crystal, space group, case, method, volume [Å3/atom], lab value
NbSnSe4, P-3m1, -, PBE+D3(BJ), 23.1, -
molybdenum mononitride, #186, wurtzite input cell, PET-OMAD-S (machine-learned potential), 11.5, -
AlSb, Cm, started as P1, PET-MAD-S 1.6 (machine-learned potential), 23.4, AlSb (F-43m): volume = 28.86 Å³/atom (diffraction)
rock-salt cadmium telluride, -, (001) plane strained biaxially by -4.5%, PBE+D3(BJ), 25.7, unstrained CdTe (F-43m): volume = 34.01 Å³/atom (diffraction)